Calculated properties

[r2SCAN] tetragonal zirconium monosulfide (P4/nmm, tetragonal), (110) biaxial strain, ε = -1.5%: strain normal to the (110) plane = 0.500 %
[EV93] trigonal Ta2HfS2Se4 (P3m1, trigonal), at 1 gigapascals: density of states within about 0.2 eV of the Fermi level = 0.577 states/eV per atom
[Stillinger-Weber (force field)] rhombohedral Zn7S3Te4 (R3m, rhombohedral): volume = 25 Å³/atom
[HSE06+D3] β-acetonitrile (C2H3N) (Cmc21), at 3 GPa: calculated band gap = 7.6 eV
[r2SCAN] orthorhombic MgSc3C (Cmmm, orthorhombic): density = 2.862 g/cm³, mean distance to the nearest neighbour = 2.456 Å, lattice constant a = 6.584 Å, lattice constant b = 13.09 Å, lattice constant c = 4.609 Å, mean distance from the C site to its 6 nearest neighbours = 2.293 Å
[Hartree-Fock] PbCdTe2 (P-4m2): calculated band gap = 5.4 eV
[WC] vacancy-ordered double perovskite Rb2SnCl6 (Fm-3m): mean electron mass = 0.44 m_e
[r2SCANh] orthorhombic CN6O (Pnma, orthorhombic), at 1 gigapascals: onset of strong absorption (10 per μm) = 4.695 eV, reflectance at 589 nm = 10.36 %, refractive index at 589 nm = 1.949, extinction coefficient at 589 nm = 0.000, refractive index at 193 nm = 1.477, extinction coefficient at 193 nm = 0.210
[r2SCAN] rutile ruthenium dioxide: density of states within about 0.2 eV of the Fermi level = 0.509 states/eV per atom
[GW (G₀W₀@r2SCAN)] monoclinic Bi6S2Te7 (C2/m, monoclinic), (100) biaxial strain, ε = -3%: calculated band gap = 1.0 eV
[r2SCAN] HfWO4 (C2/m): energy of formation = -2.7 eV/atom
[r2SCAN0] Zn2OCl2 (Fddd), +1.5% uniaxial strain along [001], other dimensions held: calculated smallest direct gap = 4.993 eV
[HLE16] orthorhombic Y2Ga4ScAlN8 (Amm2, orthorhombic), under uniaxial strain of -1% in the [001] direction: onset of strong absorption (10 per μm) = 4.030 eV, reflectance at 589 nm = 17.89 %, refractive index at 589 nm = 2.466, extinction coefficient at 589 nm = 0.000, refractive index at 193 nm = 2.426, extinction coefficient at 193 nm = 1.892
[HSE06] LuF3 (P63/m): calculated band gap = 10.4 eV
[vdW-DF-C09] CdRhH6 (R-3): density of states within about 0.2 eV of the Fermi level = 0.106 states/eV per atom
[r2SCAN+D3(BJ)] HfZrPdS6 (P1): volume = 21 Å³/atom
[PBEsol] La12Pb3Al (P4/mmm) (remark: without LO-TO splitting): top optical phonon = 180 cm-1
[PET-MAD-S 1.6 (machine-learned potential)] orthorhombic In2Te (Fmm2, orthorhombic), +5.4% [100]/[010] shear strain: energy relative to the unstrained cell = 6.560 meV/atom, shear stress = 1.157 GPa
[PBEsol] tetragonal SrPt2SiGe (I4mm, tetragonal): density of states within about 0.2 eV of the Fermi level = 0.523 states/eV per atom
[r2SCAN] MgHgSe2 (R3m): volume = 28 Å³/atom
[HSE06] rhombohedral Ir4Sb4TeS3 (R3, rhombohedral): density = 10.62 g/cm³, mean distance to the nearest neighbour = 2.505 Å, lattice constant a = 8.748 Å, lattice constant c = 10.48 Å, mean distance from the Sb site to its 4 nearest neighbours = 2.592 Å
[HSE06] Sn4PbSe5 (I4/m), -1.2% uniaxial strain along [100]: calculated band gap = 0.0 eV
[r2SCAN] monoclinic LaY5As6 (C2/m, monoclinic), (010) biaxial strain, ε = +2%: lattice constant a = 7.359 Å, lattice constant b = 12.35 Å, lattice constant c = 7.359 Å, density = 5.440 g/cm³, mean distance to the nearest neighbour = 2.933 Å, shortest distance from As to its first shell of neighbours = 2.906 Å
[PBEsol] monoclinic SrW2Se6 (C2/m, monoclinic) (remark: doubtful): mean electron mass = 0.63 m_e
[PBEsol+D3(BJ)-ATM] cubic SrGeH6 (Fm-3m, cubic): shear modulus (Hill average) = 11.09 GPa, Young's modulus (Hill average) = 29.47 GPa, elastic constant C11 = 75.11 GPa, elastic constant C12 = 5.57 GPa, elastic constant C44 = 3.84 GPa
[PBEsol] ZrFeCoGa (F-43m): volume = 13 Å³/atom
[r2SCAN+D3(BJ)] Ta2SnS4Te2 (P3m1): density of states within about 0.2 eV of the Fermi level = 0.655 states/eV per atom
[r2SCAN+D3(BJ)] cubic Rb2LiAsF6 (Fm-3m, cubic), under uniaxial strain of -2.4% in the [001] direction: volume = 14 Å³/atom
[r2SCAN] MnFe3N4 (Pc): energy relative to the I-42m order = -0.718 meV/atom
[HSE06+D3] orthorhombic nitrous oxide (Pnma, orthorhombic), at 6 gigapascals: volume = 12 Å³/atom
[HSE06] rhombohedral HfV3O6 (R-3, rhombohedral), -2.4% biaxial strain in (0001), no Poisson relaxation: calculated band gap = 2.4 eV
[TASK] hexagonal palladium monotelluride, +3.38% [1-100]/[0001] shear strain: calculated band gap = 0.0 eV; vs experiment: unstrained PdTe (P63/mmc): band gap 0 eV (a metal, no gap)